DFT results

1. orthorhombic ordered SnS0.25Se0.75 [Pmmm, #47], on the lattice of Pb4SSe3: PET-MAD-S 1.6 (machine-learned potential) lowest optical phonon at the zone centre (negative if imaginary) -131.5 cm⁻¹
2. trigonal In2Mg3Pd4 [P-3m1, #164]: LDA volume 16 Å³ per atom
3. SbS2 [C2/m], +0.5% biaxial strain in the (001) plane: r2SCAN+rVV10+SOC computed band gap 0.9 eV
4. trigonal ordered AlP0.5Sb0.5 [P3m1, #156], at 1 GPa: PBEsol volume 24 Å³ per atom
5. rhombohedral Al3As3GaSb [R3m, #160], -3.6% uniaxial strain along [1-100]: PET-OMAD-S (machine-learned potential) (remark: without LO-TO splitting) highest zone-center phonon frequency 363 cm⁻¹
6. ScAu3Al2 [P4/mmm]: r²SCAN formation energy -0.5 eV per atom
7. monoclinic CTiZr [C2/m, #12]: HSE06 formation energy -0.7 eV per atom
8. tetragonal BaGeMn [P4/nmm, #129], at 4 GPa: WC volume 22 Å³ per atom [observed: BaGeMn (P4/nmm) at ambient pressure: volume = 26.73 Å³/atom (diffraction)]
9. orthorhombic CuLiZr4 [Cmmm, #65]: r²SCAN (remark: without LO-TO splitting) highest zone-center phonon frequency 410 cm⁻¹
10. trigonal Cl6Mo [P-31m, #162], at 2 GPa: r2SCAN+D3(BJ) lowest optical phonon at the zone centre (negative if imaginary) 93.65 cm⁻¹
11. tetragonal FeNb10Re [I4/mmm, #139]: r2SCAN+rVV10 density of states within about 0.4 eV of the Fermi level 0.934 states/eV per atom, spin polarisation near the Fermi level -0.06 %, largest spin moment on one atom 2.143 μB
12. triclinic Hg2MgPbSTe3 [P1, #1]: PBEsol (remark: doubtful: the cell and its end members may not have kept one structure) energy of mixing from PbHg2MgTe4 and PbHg2MgS4 in the I-4 structure -9.070 meV/atom
13. V2Nb2CN3 [P4mm]: r2SCAN+rVV10 volume 10 Å³ per atom
14. tetragonal AsO4V [I41/amd, #141]: r²SCAN mean electron effective mass 0.74 electron masses
15. monoclinic Br3Mg3P [Pm, #6], on the lattice of Mg3PCl3: HSE06 computed smallest direct gap 2.929 eV
16. monoclinic BBiCaO4 [C2/m, #12]: r²SCAN lowest optical phonon at the zone centre (negative if imaginary) 29.77 cm⁻¹, mean electronic relative permittivity 3.856, long-wavelength refractive index (mean over directions) 1.964
17. triclinic As7P5Ru3 [P1, #1], +3% uniaxial strain along [010]: PBEsol lowest optical phonon at the zone centre (negative if imaginary) 115.7 cm⁻¹
18. tetragonal AsBa2Rb2Sb [P4mm, #99]: r²SCAN mean electron effective mass 0.29 electron masses
19. monoclinic Cu2GeSSeTe [P21, #4]: PET-MAD-S 1.6 (machine-learned potential) lowest optical phonon at the zone centre (negative if imaginary) 46.43 cm⁻¹
20. CaAlGaSe4 [Ama2]: PBEsol elastic Debye temperature 254.8 K
21. SrCa4Bi2O2 [Pmm2]: PBEsol volume 24 Å³ per atom
22. tetragonal CuGaHg2S4 [I-4, #82]: HISS computed band gap 1.6 eV
23. orthorhombic CuLuS3Sr [Cmcm, #63]: HSE06 highest zone-centre vibration of the computed cell 301.1 cm⁻¹
24. SrLi6F8 [R-3]: r²SCAN (remark: doubtful) hole mass (harmonic mean over directions) 4.454 m_e